We ran PET-OMat-S (machine-learned potential) on Co3Ga2Al2 (R-3m, #166) (remark: without LO-TO splitting) and found that its highest zone-center phonon is 355 cm-1.

We ran PET-OMat-S (machine-learned potential) on Mg5Sn3 (P4/mmm, #123) (remark: without LO-TO splitting) and found that its highest zone-center phonon is 204 cm-1.

We ran HSE on yttrium platinum borocarbide (I4/mmm, #139) (remark: without LO-TO splitting) and found that its highest zone-center phonon is 1387 cm-1.

We ran rigid-ion Morse (force field) on BaSrAl4O8 (P-31m) (remark: without LO-TO splitting) and found that its highest zone-center phonon is 835 cm-1.

We ran GGA-PBEsol on NbW4Cr5 (P4/mmm, #123) (remark: without LO-TO splitting) and found that its highest zone-center phonon is 332 cm-1.

When HfVNb2N2 (Amm2, #38) is calculated with MACE-MPA-0 (machine-learned potential) (remark: without LO-TO splitting), the highest zone-center phonon is 522 cm-1.

When Mg4Zn3O7 (R3m, #160) is calculated with rigid-ion Morse (force field) (remark: without LO-TO splitting), the highest zone-center phonon is 722 cm-1.

When VRuNiSi3 (Pmm2) is calculated with MACE-MPA-0 (machine-learned potential) (remark: without LO-TO splitting), the highest zone-center phonon is 315 cm-1.

As measured, Si (diamond cubic, Fd-3m) has a highest zone-centre phonon of 520 cm⁻¹ (single crystal, micro-Raman). When silicon (C2/m, #12) is calculated with GGA-PBEsol (remark: without LO-TO splitting), the highest zone-center phonon is 531 cm-1.

When Sn2HgSeTe2 (I4/mmm, #139) is calculated with GGA-PBEsol (remark: without LO-TO splitting), the highest zone-center phonon is 142 cm-1.

When NbReSe4 (Pm, #6) is calculated with rVV10 (remark: without LO-TO splitting), the highest zone-center phonon is 312 cm-1.

When Pb2CdO2I2 (C2/m) is calculated with rVV10 (remark: without LO-TO splitting), the highest zone-center phonon is 414 cm-1.

When C16H6S6 (C2/c, #15) (under an applied pressure of 6 GPa) is calculated with r2SCAN+D3(BJ) (remark: without LO-TO splitting), the highest zone-center phonon is 3294 cm-1.

When Sr3WSe6 (C2/m, #12) is calculated with PET-MAD-S 1.6 (machine-learned potential) (remark: without LO-TO splitting), the highest zone-center phonon is 250 cm-1.

When TbCuC2 (Amm2, #38) is calculated with SevenNet-0 (machine-learned potential) (remark: without LO-TO splitting), the highest zone-center phonon is 1455 cm-1.

When Ti2CoCu (P4/mmm, #123) is calculated with GGA-PBEsol (remark: without LO-TO splitting), the highest zone-center phonon is 270 cm-1.

When TiNb2AlC2 (P63/mmc) is calculated with GGA-PBEsol (remark: without LO-TO splitting), the highest zone-center phonon is 670 cm-1.

When Ta6CuC3S6 (C2/m, #12) is calculated with MACE-MPA-0 (machine-learned potential) (remark: without LO-TO splitting), the highest zone-center phonon is 540 cm-1.

We ran MACE-MPA-0 (machine-learned potential) on ZrSi6CGe6 (R3m, #160) (remark: without LO-TO splitting) and found that its highest zone-center phonon is 502 cm-1.

When SbO2IF8 (P21/c, #14) (under an applied pressure of 2 GPa) is calculated with rVV10 (remark: without LO-TO splitting), the highest zone-center phonon is 742 cm-1.

When TiMnCo4Si2 (P4/nmm, #129) is calculated with GGA-PBEsol (remark: without LO-TO splitting), the highest zone-center phonon is 389 cm-1.

We ran r²SCAN on ordered Hg0.25Zn0.75S (P3m1, #156) (remark: without LO-TO splitting) and found that its highest zone-center phonon is 340 cm-1.

Experimentally, HfSiO4 (I41/amd) has a highest zone-centre phonon of 1022 cm⁻¹ (powder, Raman spectroscopy). We ran GGA-PBEsol on hafnium silicate (F-43m, #216) (remark: without LO-TO splitting) and found that its highest zone-center phonon is 1062 cm-1.

When Ni7GeSi6 (P4/mmm, #123) is calculated with MACE-MPA-0 (machine-learned potential) (remark: without LO-TO splitting), the highest zone-center phonon is 345 cm-1.